{"compound": "2H beta-gallium selenide", "system": "free-standing 2D crystal, 4 layers", "lab value": "GaSe (P63/mmc): optical gap = 3.3 eV (nanostructure, 1 layer, cathodoluminescence)", "method": "HSE06@PBE", "calculated band gap [eV]": 1.83}
{"compound": "Zn3Ni4La2Ge3", "space_group": "#191", "method": "GGA-PBEsol", "calculated band gap [eV]": 0.00}
{"compound": "Si3GeSn2", "space_group": "I-4m2", "system": "(100) surface, 8.3 Å film, hydrogen-capped", "method": "HSEsol", "calculated band gap [eV]": 1.49}
{"compound": "LuLa3O6", "space_group": "#148", "method": "PBEsol0", "calculated band gap [eV]": 6.03}
{"compound": "SiGe2N4", "space_group": "#227", "method": "HSE06@PBE", "calculated band gap [eV]": 2.80}
{"compound": "AlGa2PAs2", "space_group": "#5", "method": "HSE06@PBE", "calculated band gap [eV]": 2.06}
{"compound": "gamma-tellurium dioxide", "space_group": "#19", "lab value": "TeO2 (P41212): optical gap = 3.5 eV", "method": "HSE03", "calculated band gap [eV]": 3.80}
{"compound": "InGaY2N4", "space_group": "#166", "system": "(11-20) face, 8.4 Å film", "method": "HSEsol", "calculated band gap [eV]": 1.67}
{"compound": "C40 chromium disilicide", "space_group": "#180", "system": "(0001) face, 4.2 Å film", "lab value": "bulk CrSi2 (P6222): band gap = 0.3 eV (300 K)", "method": "optB86b-vdW", "calculated band gap [eV]": 0.00}
{"compound": "Hf2ZrTiO8", "space_group": "P-42m", "method": "B3LYP", "calculated band gap [eV]": 5.28}
{"compound": "HfSSe", "space_group": "#12", "system": "free-standing 2D crystal, 5 layers", "method": "r²SCAN+D3(BJ)", "calculated band gap [eV]": 0.93}
{"compound": "wurtzite BP", "space_group": "P63mc", "lab value": "BP (F-43m): band gap = 2.2 eV (powder, optical spectroscopy)", "method": "HSE06", "calculated band gap [eV]": 1.76}
{"compound": "AgHf2", "space_group": "#139", "system": "(001) face, 17.7 Å film", "method": "r²SCAN", "calculated band gap [eV]": 0.00}
{"compound": "Ca4OF6", "space_group": "#137", "method": "GGA-PBEsol", "calculated band gap [eV]": 4.84}
{"compound": "Ga2TeSe", "space_group": "#160", "lab value": "GaTe0.5Se0.5 (alloy, monoclinic, C2/m): band gap = 1.8 eV (nanostructure, photoluminescence)", "method": "PBE0@PBE", "remark": "doubtful: the step to a band edge, which was taken from another method's bands, may not hold here", "calculated band gap [eV]": 1.08}
{"compound": "tetragonal SrC2", "space_group": "I4/mmm", "system": "(110) surface, 8.7 Å film", "method": "r²SCAN", "calculated band gap [eV]": 2.12}
{"compound": "Tl2Y6SiC", "space_group": "#225", "method": "GGA-PBEsol", "calculated band gap [eV]": 0.00}
{"compound": "TiWAl4", "space_group": "Amm2", "method": "LDA", "calculated band gap [eV]": 0.00}
{"compound": "NaLiSi4N6", "space_group": "Cm", "method": "GW (G0W0 from PBE)", "calculated band gap [eV]": 6.37}
{"compound": "N-melilite (Y2Si3N4O3)", "system": "(100) face, 3.8 Å film", "method": "GGA-PBE", "calculated band gap [eV]": 2.55}
{"compound": "TaZrC2", "space_group": "#166", "system": "(11-20) face, 4.8 Å film", "method": "GGA-PBE", "calculated band gap [eV]": 0.00}
{"compound": "fcc copper", "system": "(110) face, 13.9 Å film", "lab value": "bulk Cu (Fm-3m): band gap = 0 eV (a metal, no gap)", "method": "PBE+D3(BJ)", "calculated band gap [eV]": 0.00}
{"compound": "Ca2SrAsBr3", "space_group": "#123", "method": "GW (G0W0 from PBE)", "calculated band gap [eV]": 2.73}
{"compound": "SnPb2CdZnSe5", "space_group": "Cm", "method": "AM05", "calculated band gap [eV]": 0.47}